First-principles data

Compound & Symmetry & Case & Theory & Volume [Å³/atom] & measured \\
\hline
strontium hafnate & P4mm, tetragonal & - & PBE0 & 14 & - \\
Fe$_2$Sr$_8$P$_2$S$_7$ & C2/m, monoclinic & - & r2SCAN+rVV10 & 25 & - \\
AlRuCoZr & I-4m2, tetragonal & - & r2SCAN & 15 & - \\
GaBe$_2$O$_4$H & P-3m1, trigonal & spin polarisation off & r2SCAN+rVV10 & 8 & - \\
V$_2$Cs$_3$O$_5$F$_4$ & P1, triclinic & - & r2SCAN & 21 & - \\
iron(II) oxide & P3$_1$21, trigonal & - & r2SCAN+U & 10 & FeO (R-3m): volume 10.07 Å³/atom (8 K, diffraction) \\
RhMnO$_3$ & Pna2$_1$, orthorhombic & - & r2SCAN+U & 10 & - \\
Al$_5$Mo$_3$Hf$_4$ & P-6m2, hexagonal & - & r2SCAN & 17 & - \\
Ac2MnPdO6 & Fm-3m & - & r2SCAN+U & 13 & - \\
MnNbSb & F-43m, cubic & - & r2SCAN & 19 & - \\
MnTe & F-43m & - & r2SCAN & 31 & MnTe (P63/mmc): volume 25.20 Å³/atom (diffraction) \\
Cr$_5$CoS$_8$ & I-4m2, tetragonal & - & r2SCAN & 18 & - \\